{"compound": "scandium indium oxide (ScIn3O6)", "space_group": "No. 146", "system": "neutral v_In center (site 3 of 3), periodic cell with 30 atoms", "method": "PBE", "mean outward shift of the defect site's first shell of neighbours [Å]": 0.235, "largest shift of a host atom [Å]": 0.285}
{"compound": "CaBaHfZrO6", "space_group": "No. 6", "method": "r2SCAN", "electron effective mass [electron masses]": 0.66}
{"compound": "Sb2SeTe2", "space_group": "No. 160", "system": "isolated sheet, number of layers: 2", "method": "r2SCAN+D3(BJ)", "hole mass (harmonic mean over directions) [m_e]": 1.257}
{"compound": "titanium tungsten carbide (TiWC)", "space_group": "No. 156", "system": "(11-20) face, 6.0 Å thick layer", "method": "PBEsol", "surface energy [J/m²]": 3.65}
{"compound": "gallium(II) sulfide", "system": "Ge_Ga center in a sheet, 1-in-18 replacement", "method": "PBE", "remark": "doubtful", "net spin moment of the cell [μB]": 0.469, "largest spin moment on one atom [μB]": 0.057}
{"compound": "zinc-blende InP", "space_group": "F-43m", "system": "(110) surface, 8.4 Å film", "method": "PBEsol", "calculated band gap [eV]": 1.26, "observed": "bulk InP (cubic (-43m), F-43m): band gap 1.35 eV"}
{"compound": "Si4GeC3", "space_group": "No. 215", "method": "PBE", "energy of mixing from SiC and SiGe in the F-43m structure [meV/atom]": 402.8}
{"compound": "cuprite (cuprous oxide)", "system": "(111) face, 7.5 Å thick layer", "method": "HSE06", "ionization energy [eV]": 5.77, "observed": "ionisation energy 5.62 eV (cuprite, simple cubic, (111) face, 300 K, photoemission with 6 eV laser light)"}
{"compound": "stannite CuZn2GaS4", "system": "Ag_Zn center, 1-in-8 replacement", "method": "PBE", "remark": "doubtful: it includes the strain energy of another functional's geometry", "substitution energy [eV]": 1.85}
{"compound": "Cr2ICl5", "system": "isolated sheet", "method": "WC", "remark": "doubtful", "ionization energy [eV]": 6.50}
{"compound": "LiGeTaO5", "space_group": "C2/c", "method": "LDA", "remark": "doubtful: it includes the strain energy of another functional's geometry", "formation energy [eV per atom]": -2.59}
{"compound": "tantalum tungsten silicide (Ta2WSi6)", "space_group": "No. 21", "system": "(001) face, 13.0 Å thick layer", "method": "PBEsol", "work function [eV]": 4.07}